* NbZrCN(110) (space group P4/mmm), slab thickness = 9.0 Å: GGA-PBE mean density of states in a window of roughly ±0.2 eV centred on E_F 0.408 states/eV per atom
* LiCd (space group P-6m2): GGA-PBE cell parameter a 3.110 Å, unit-cell edge length c 4.769 Å
* Ti2SSe3 (space group P3m1), As replacing Se (site 2 of 3), 1-in-12 replacement: DFT-LDA mean density of states in a window of roughly ±0.4 eV centred on E_F 0.352 states/eV per atom
* Ga3Sb2As (space group Imm2), neutral H at an interstitial site, 30-atom host supercell, chemical potentials taken from the elemental phases: WC (remark: doubtful: it includes the strain energy of another functional's geometry) E_f 1.43 eV
* WS2, 2D slab: HSE03 electron affinity (EA) 3.87 eV
* CsRbFCl(110) (space group P4mm), slab thickness = 9.5 Å: r2SCAN meta-GGA (remark: doubtful: it includes the strain energy of another functional's geometry) surface energy σ 0.11 J/m²
* epsilon-InSe, Pb replacing In (site 2 of 2), 1-in-16 replacement: PBE+D3(BJ) cell parameter a 4.064 Å, unit-cell edge length c 16.59 Å, average distance from the dopant site to its 4 nearest neighbors 2.865 Å, lattice volume change on a per-atom basis 1.157 %
* YScInN3 (space group P3m1): PW91 calculated largest gap near E_F 0.962 eV, calculated energy separation between the highest filled and lowest empty states 0.962 eV
* Fe2CoPd (space group Pmma): GGA-PBEsol magnetic moment 1.93 μB/atom
* CaC2-type BaO2(001), slab thickness = 10.4 Å: PW91 calculated minimum direct band gap 2.536 eV
* NaSnN(11-20) (space group P63mc), slab thickness = 8.3 Å: DFT-LDA electron affinity (EA) 3.02 eV
* pyrite-type MgTe2, I replacing Te, 1-in-16 replacement: r2SCAN meta-GGA (remark: doubtful) calculated largest gap near E_F 0.775 eV
* InGa3N4 (space group P3m1), P replacing N (site 1 of 4), 1-in-16 replacement: B3LYP calculated largest gap near E_F 1.147 eV, calculated energy separation between the highest filled and lowest empty states 1.147 eV [experiment: In0.25Ga0.75N (alloy, wurtzite, P63mc): band gap = 2.71 eV (film, spectroscopic ellipsometry)]
* Sn2SeTe (space group R-3m): r2SCAN meta-GGA (remark: doubtful: it includes the strain energy of another functional's geometry) formation energy -0.33 eV/atom
* Y2PtZn (space group P4/mmm): r2SCAN meta-GGA cell parameter a 3.538 Å, unit-cell edge length c 6.993 Å
* PtPd2NiSi4 (space group Pm), neutral vacancy on the Pd sublattice (next to 2 Pd, 2 Pt and 6 Si), 32-atom host supercell: RPBE mean density of states in a window of roughly ±0.4 eV centred on E_F 0.297 states/eV per atom